Calculated properties

Q: What does SCAN give for Hf2NbCN in R3m?
A: The DOS within ~0.2 eV of E$_{F}$ is 0.225 states/eV per atom.

Q: What does DFT (PBEsol) give for Cs$_{3}$NaAuI$_{2}$Cl in Pm?
A: The Voigt–Reuss–Hill shear modulus is 3.16 GPa, the polycrystalline Young's modulus (Hill) is 8.14 GPa, the Poisson's ratio (Voigt–Reuss–Hill average) is 0.288, the speed of sound (longitudinal, polycrystalline) is 1.609 km/s and the S-wave velocity of the polycrystalline material is 0.879 km/s.

Task: estimate the PBEsol+D3 result for CsRb$_{2}$As in Fm$\bar{3}$m.
Answer: formation energy from the elements -0.5 eV atom⁻¹

Task: estimate the r2SCAN meta-GGA result for orthorhombic KNbO$_{3}$ (biaxial ε$_{∥}$ = +0.8%, (010) plane).
Answer: distance from O to its farthest first-shell neighbor 2.010 angstrom and strain along the (010) plane normal -0.413 %

Q: What does DD-r2SCANH give for Al3PSb2 in Imm2 (+3% biaxial strain in the (001) plane)?
A: The calculated energy gap is 1.5 eV.

As measured, unstrained InVO4 (Cmcm) has a highest zone-centre phonon of 918 cm⁻¹ (Raman).
Task: estimate the DFT (PBEsol) result for InVO$_{4}$ in I4$_{1}$/a (at the lattice parameters of ScVO$_{4}$) (remark: doubtful: two programs disagree under PBEsol; without LO-TO splitting).
Answer: top zone-centre optical mode 845 1/cm

In the lab, unstrained CuGaCl4 (P-42c) shows a volume of 24.90 Å³/atom (288 K, diffraction).
Task: estimate the r2SCAN meta-GGA result for CuGaCl$_{4}$ in I$\bar{4}$ (biaxial ε$_{∥}$ = -2%, (001) plane).
Answer: volume 25 Å³ per atom

Task: estimate the PET-OMat-S (machine-learned potential) result for Ge$_{7}$C$_{3}$ in Imm2 (remark: without LO-TO splitting).
Answer: top zone-centre optical mode 581 1/cm

Q: What does r2SCAN meta-GGA give for V2CIn in P63/mmc?
A: The calculated energy gap is 0.0 eV.

Q: What does HSE06 hybrid DFT give for Ga3AlN3As in Pm (on the lattice of In3AlN3As)?
A: The DOS within ~0.2 eV of E$_{F}$ is 0.031 states/eV per atom.

Experimentally, Sb2SeTe2 (R-3m) has a band gap of 0.34 eV (296 K, optical transmission).
Q: What does HSE06 hybrid DFT give for tetradymite-type Sb2SeTe2 in R-3m?
A: The calculated energy gap is 0.2 eV.

Q: What does PBE0 give for Zn$_{2}$AlNO$_{2}$ in Cmc2$_{1}$?
A: The calculated smallest direct gap is 3.975 eV.

Task: estimate the DD-RSH-CAM result for Tl$_{2}$BaSn$_{2}$Te$_{4}$ in C2/m.
Answer: calculated energy gap 0.7 eV

Q: What does WC give for ZnHgTe$_{2}$ in P3m1 (biaxial ε$_{∥}$ = -3%, (11$\bar{2}$0) plane)?
A: The volume is 31 Å³ per atom.

Q: What does PBEsol on HSE06 bands with spin–orbit coupling give for Sc$_{2}$InGaN$_{4}$ in Cmmm?
A: The direction-averaged μ$_{e}$ at 300 K is 1408 cm² V⁻¹ s⁻¹.

Task: estimate the r2SCAN meta-GGA result for Rb2Ga2SiGe in P-6m2 (remark: without LO-TO splitting).
Answer: top zone-centre optical mode 359 1/cm

Q: What does vdW-DF-cx give for Ga$_{5}$N$_{2}$As$_{3}$ in R3m (remark: doubtful: it includes the strain energy of another functional's geometry)?
A: The formation energy from the elements is -0.1 eV atom⁻¹.

Q: What does OFR2 give for Ti$_{2}$V in P$\bar{3}$m1?
A: The volume is 16 Å³ per atom.

When unstrained RuSi (P213) is measured, the band gap is 0.26 eV (electrical transport).
Q: What does GAM give for B20 RuSi (biaxial ε$_{∥}$ = -3%, (111) plane) (remark: doubtful: the gap is so narrow that the bands may be crossed or inverted)?
A: The calculated energy gap is 0.1 eV.

Q: What does PET-MAD-S 1.6 (machine-learned potential) give for CaMg$_{2}$Se$_{3}$ in Immm?
A: The Debye temperature (elastic) is 362.3 K.

Task: estimate the r2SCAN meta-GGA result for ScCo$_{2}$B$_{2}$ in Fddd.
Answer: formation energy from the elements -0.5 eV atom⁻¹

Q: What does WC give for YPtP in P$\bar{6}$m2?
A: The volume is 19 Å³ per atom.

Task: estimate the r2SCAN meta-GGA result for Mg$_{2}$Zn$_{3}$Se$_{5}$ in I$\bar{4}$m2.
Answer: effective mass of electrons 0.16 m_e

Task: estimate the HSE06 hybrid DFT result for Ca$_{2}$Sc$_{2}$Si$_{2}$O in I4/mmm.
Answer: calculated energy gap 0.0 eV